Formula	Symmetry	System	Method	Result	experiment
3C-SiC	F-43m	-	GFN1-xTB (tight binding)	ΔE (vs. R3m phase) -13.20 meV/atom	-
zinc-blende GaP	-	-	GW (G0W0@PBE)	calculated electronic band gap 2.1 eV	band gap 2.25 eV (zincblende, indirect)
Sr$_2$CuO$_2$I$_2$	-	sheet, ε$_{biax}$ = +0.5% in plane	PET-OMAD-S (machine-learned potential)	E(ε) − E(0) 0.470 meV/atom; mean in-plane 2D stress (positive = tensile) 0.658 N/m	-
tetragonal TaNbCo$_6$	P4/mmm	uniaxial [001] strain of +4.5%, laterally clamped	SevenNet-0 (machine-learned potential)	E(ε) − E(0) 18.56 meV/atom; stress along the uniaxial loading direction (positive for tension) 10.31 GPa	-
monoclinic MnPS$_3$	C2/m	-	rev-vdW-DF2	lattice parameter along the a axis 5.994 angstrom; lattice constant b 10.40 angstrom; c 6.695 angstrom; theoretical density 3.035 g cm⁻³; average nearest-neighbor distance 2.149 angstrom; conventional unit cell angle β 107.2 deg	a = 6.077, b = 10.524, c = 6.796 Å (on the paper's own axes)
monoclinic Mg$_2$Cd$_2$SeTe$_3$	C2	-	PBEsol	lattice parameter along the a axis 14.19 angstrom; lattice constant b 6.342 angstrom; c 6.345 angstrom; theoretical density 4.776 g cm⁻³; average nearest-neighbor distance 2.678 angstrom; conventional unit cell angle β 116.5 deg	-
orthorhombic HfZr$_3$O$_8$	Amm2	under biaxial strain of +3% in the (001) plane	PBEsol	longest O bond length in the first coordination shell 2.676 angstrom; strain perpendicular to the (001) plane -1.052 %	-
W$_2$SeTe$_3$	-	sheet	PBEsol	ΔE$_f$ -0.2 eV per atom	-